According to rev-vdW-DF2, SnH4 in Fd-3m, cubic has a D_calc of 3.54 g cm⁻³, an energy relative to competing phases of 253 meV/atom and a D(E_F) of 0.07 per eV per atom. At the r2SCAN meta-GGA level, ScCoSi in P-62m shows a D_calc of 5.09 g cm⁻³, an energy relative to competing phases of 169 meV/atom, an energy of cohesion of 5.09 eV/atom and a D(E_F) of 0.49 per eV per atom. At the PBE+U level, LiV2F6 in P4_2nm, tetragonal shows a ΔE_f of -3.2 eV/atom. At the r2SCAN meta-GGA level, Cs2CrO4 in P21/m shows a volume of 24 A^3/atom. Experimentally, Cs2CrO4 (Pnma) has a volume of 20.71 Å³/atom (diffraction).